Formula, Space group, Case, Functional, Remark, Result, expt.
WSe2, -, atomically thin sheet, GGA-PBE, -, CBM depth below vacuum 3.55 eV, -
Co4FeCrGe2, "R-3m, #166", -, GGA-PBE, -, highest spin moment of any atom 2.803 μB, -
CsCl-type CsBr, "Pm-3m, #221", -, PBE+D3(BJ), without LO-TO splitting, maximum zone-center phonon frequency (no LO-TO splitting) 68 1/cm, highest zone-centre phonon 76.39 cm⁻¹ (measured phonon dispersion)
Nb2WHf2N5, "Immm, #71", -, WC, -, computed band-gap energy 0.00 eV, -
ordered GaAs0.5P0.5, "Cm, #8", uniaxial strain ε = +1% along [001], GGA-PBEsol, -, volume 21.4 Å³ per atom, -
GeSi2O6, "C222, #21", pressurized to 12 GPa, PBE0@PBE, -, computed band-gap energy 7.53 eV, -
PdAuAg6, P4/mmm, -2.4% biaxial strain in the (001) plane, vdW-DF-cx, -, average DOS within approximately ±0.2 eV of the Fermi level 0.203 states/eV per atom, -
ordered Mg0.5Cd0.5, "Pm-3m, #221", -, r2SCAN+rVV10, doubtful, Fermi-surface average of vF 12.87 10⁵ m/s, -
FeSe, "Cmme, #67", (001)-plane biaxial strain: +1.5%, rev-vdW-DF2, -, average DOS within approximately ±0.4 eV of the Fermi level 0.651 states/eV per atom; highest spin moment of any atom 1.446 μB; strain energy Es 2.530 meV per atom; half-trace of the in-plane stress tensor (compression negative) 1.461 GPa, -
PbSn2Si, "P3m1, #156", -, GGA-PBE, -, formation energy 0.23 eV per atom, -
valentinite (Sb2O3), -, (010)-plane biaxial strain: +1%, GGA-PBEsol, -, volume 16.8 Å³ per atom, unstrained Sb2O3 (Pccn): volume 16.50 Å³/atom (diffraction)
PtTiSe4, "P2/m, #10", pressurized to 8 GPa, r2SCAN+D3(BJ), -, longest Pt bond length in the first coordination shell 2.524 Å; relative volume variation -13.04 %, -
cubic perovskite SrCsF3, -, -, WC, -, lowest optical phonon frequency at Γ (imaginary shown as negative) -27.87 1/cm, -
InGaNAs, P3m1, -, DFT-LDA, -, lowest optical phonon frequency at Γ (imaginary shown as negative) 37.81 1/cm, -
Ga3InN3As, "P3m1, #156", uniaxial strain ε = +1.2% along [0001], GGA-PBEsol, -, avg. transverse strain εT -0.352 %, -
rock-salt LaP, Fm-3m, -, r2SCAN meta-GGA, doubtful: the gap is so narrow that the bands may be crossed or inverted, computed lowest direct bandgap 0.346 eV, -
ReSrH9, "P63/mmc, #194", -, PET-OMat-S+D3(BJ) (machine-learned potential), -, lowest optical phonon frequency at Γ (imaginary shown as negative) 61.93 1/cm, -
Cr3FeO6, R3, "-3% biaxial strain in the (0001) plane, other dimensions held", GGA-PBEsol, -, total magnetic moment per atom 0.20 μ_B/atom, -
PtNiAgCu5, Pmm2, "+1.5% uniaxial strain along [001], other dimensions held", PW91, -, average DOS within approximately ±0.2 eV of the Fermi level 0.464 states/eV per atom, -
KNbSe2, P63/mmc, -3% biaxial strain in the (0001) plane, GW (G₀W₀@PBE), -, computed lowest direct bandgap 1.635 eV, -
SbBN2, P-6m2, -, rev-vdW-DF2, -, formation energy 1.70 eV per atom, -
ZnNSe3, "C2/m, #12", -, PBE+D3(BJ), -, unit-cell edge length a 5.913 Å; cell length b 10.21 Å; lattice parameter c 6.813 Å; crystal density 5.393 g/cc; mean NN distance 2.027 Å; cell angle beta (conventional cell) 108.7 °, -
Pb3Cd2Se5, C2/m, +1% biaxial strain in the (001) plane, r2SCAN meta-GGA, -, volume 27.3 Å³ per atom, -
Cu2GaAlSe4, I-4, -1% uniaxial strain along [001], GGA-PBE, -, unit-cell edge length a 5.686 Å; lattice parameter c 11.10 Å; crystal density 4.994 g/cc; mean NN distance 2.437 Å; shortest Se–neighbor distance in the first coordination shell 2.432 Å; longest Se bond length in the first coordination shell 2.466 Å, -
Ti2CGe MAX phase, -, uniaxial strain ε = +2% along [0001], GGA-PBEsol, -, volume 13.1 Å³ per atom, -
CeO, Fm-3m, -, PET-OMat-S (machine-learned potential), -, volume 15.4 Å³ per atom, -
AlMn, "Pm-3m, #221", -, MACE-MPA-0 (machine-learned potential), -, volume 13.1 Å³ per atom, -
Ni2CoPtB2, "Fmm2, #42", -, PET-OMat-S (machine-learned potential), -, lowest optical phonon frequency at Γ (imaginary shown as negative) 48.77 1/cm, -
InCuAg2Au, "R3m, #160", pressurized to 4 GPa, GGA-PBEsol, -, volume 16.4 Å³ per atom, -
L12 Al3Ti, "Pm-3m, #221", -, PET-MAD-S 1.6 (machine-learned potential), -, lowest optical phonon frequency at Γ (imaginary shown as negative) 277.7 1/cm, -
Al8YCa, "Cmmm, #65", uniaxial strain ε = +1.2% along [010], GGA-PBE, -, average DOS within approximately ±0.2 eV of the Fermi level 0.515 states/eV per atom; strain energy Es 0.434 meV per atom; uniaxial tensile stress (negative in compression) 0.748 GPa, -
ordered Sc0.625Al0.375N, "R-3m, #166", uniaxial strain ε = -3% along [1-100], SevenNet-l3i5+D3(BJ) (machine-learned potential), -, strain energy Es 9.204 meV per atom; uniaxial tensile stress (negative in compression) -10.27 GPa, -